How well do first-principles methods describe C10H10OS (P-1)?

Volume: calculated: r²SCAN+rVV10 9.76 Å³/atom | experiment: 10.63 Å³/atom (293 K, diffraction)